Computed values

AgRbCsSb (space group Ama2)
functional: r2SCAN
mean atomic volume: 40.5 Å³ per atom

InMnGaF6 (space group P312), -1.5% biaxial strain in the (0001) plane
functional: r2SCAN+rVV10
mean atomic volume: 16.0 Å³ per atom

YLa3O (space group Pm-3m), at 2 GPa
functional: AM05
mean atomic volume: 25.7 Å³ per atom

SnOsZr (space group P-62m)
functional: r2SCAN
mean atomic volume: 19.3 Å³ per atom

Ca5B3O9F (space group Cm), +0.75% uniaxial strain along [010]
functional: r2SCAN
mean atomic volume: 12.6 Å³ per atom
experimental value: unstrained Ca5B3O9F (Cm): volume = 12.59 Å³/atom (diffraction)

CoTiSi (space group P4/nmm), at 10 GPa
functional: BEEF-vdW
mean atomic volume: 12.7 Å³ per atom

Y3PdAg2 (space group C2/m)
functional: MACE-MPA-0 (machine-learned potential)
mean atomic volume: 23.5 Å³ per atom

GaIn3P3Sb (space group R3m), +3% uniaxial strain along [1-100]
functional: HSE06
mean atomic volume: 26.8 Å³ per atom

Co3Mg2As (space group R-3m)
functional: r2SCAN
mean atomic volume: 13.4 Å³ per atom

Ti5Al2 (space group C2/m), at 3 GPa
functional: PBEsol
mean atomic volume: 15.8 Å³ per atom

PbRu (space group Pm-3m)
functional: PET-OMat-S (machine-learned potential)
mean atomic volume: 18.7 Å³ per atom

AlAg2SrGe (space group Imm2)
functional: r2SCAN
mean atomic volume: 21.7 Å³ per atom

Y2AgC (space group R-3m)
functional: r2SCAN+SOC
mean atomic volume: 21.1 Å³ per atom

RbIF (space group I4/mmm)
functional: PBEsol
mean atomic volume: 29.7 Å³ per atom

TaLaN2O (space group Ima2)
functional: r2SCAN-L
mean atomic volume: 13.3 Å³ per atom

HgSbP (space group Cm)
functional: r2SCAN+D3(BJ)
mean atomic volume: 28.0 Å³ per atom

C54 TiGe2 (space group Fddd), -1% biaxial strain in the (100) plane
functional: MS-PBEl
mean atomic volume: 15.6 Å³ per atom
experimental value: unstrained TiGe2 (Fddd): volume = 15.97 Å³/atom (diffraction)

In6GaAs3Sb4 (space group Cm), at 2 GPa
functional: PBEsol
mean atomic volume: 29.7 Å³ per atom

Ag3CrSe4 (space group P-43m)
functional: HSE06
remark: doubtful: the cell isn't fully relaxed
mean atomic volume: 31.5 Å³ per atom

SnSiO4 (space group C222_1)
functional: r2SCAN
mean atomic volume: 16.1 Å³ per atom

Al3Cu3NbTa (space group P4mm), +1.5% biaxial strain in the (001) plane
functional: PBEsol
mean atomic volume: 14.7 Å³ per atom

Nb2SiP (space group P4mm)
functional: r2SCAN+D3(BJ)-ATM
mean atomic volume: 15.6 Å³ per atom

Mg2Nb2IBr7 (space group Cm)
functional: r2SCAN+D3(BJ)
mean atomic volume: 26.7 Å³ per atom

Si7C (space group Pmm2), -0.8% uniaxial strain along [100]
functional: PBEsol
mean atomic volume: 17.0 Å³ per atom

AgInSn (space group Ima2)
functional: PET-OMat-S (machine-learned potential)
mean atomic volume: 23.8 Å³ per atom

GaPtTa (space group F-43m)
functional: PBEsol
mean atomic volume: 17.9 Å³ per atom

AlLaPAs (space group P-4m2)
functional: LDA
mean atomic volume: 27.8 Å³ per atom

GaAlSeS (space group Pm)
functional: HSE06+D3
mean atomic volume: 23.8 Å³ per atom

Sc6SnSiO2 (space group Fm-3m)
functional: HSE12s
mean atomic volume: 16.6 Å³ per atom

V2RbCsP4 (space group F-43m)
functional: optB88-vdW
mean atomic volume: 32.8 Å³ per atom

NiBaO3 (space group P6_3mc)
functional: MACE-MPA-0 (machine-learned potential)
mean atomic volume: 13.7 Å³ per atom
experimental value: volume = 13.20 Å³/atom (diffraction)

SnBaF6 (space group R-3m)
functional: optPBE-vdW
mean atomic volume: 15.7 Å³ per atom